compound; symmetry; case; functional; result; experiment
rock-salt GeSe; -; -; rVV10; volume 23.6 Å³/atom; GeSe (Pnma): volume 22.91 Å³/atom (diffraction)
tetragonal Sn₂InCsO₆; P4/mmm; -; GGA-PBE; volume 14.1 Å³/atom; -
TaCdSe2; P-6m2; -; GGA-PBE; "density 7.787 g/cm³; mean distance to the nearest neighbour 2.711 Å; lattice constant a 3.427 Å; lattice constant c 9.463 Å; mean distance from the Cd site to its 8 nearest neighbours 3.332 Å"; -
half-Heusler MnCoSb; -; -; MACE-MPA-0 (machine-learned potential); volume 16.8 Å³/atom; -
orthorhombic TaLaN₂O; Fmmm; -; optB88-vdW; formation energy -2.38 eV/atom; -
monoclinic Nb₄TiCN₄; C2/m; -; PET-OMat-S (machine-learned potential); formation energy -1.04 eV/atom; -
orthorhombic SnCsI₂Br; Imma; C2/m configuration; GGA-PBE; volume 47.5 Å³/atom; -
rhombohedral NaPO₃; R-3c; (0001) biaxial strain, ε∥ = +3%, ε⊥ = 0; GGA-PBE; "energy relative to the unstrained cell 5.239 meV/atom; mean in-plane stress, positive in tension 1.986 GPa"; -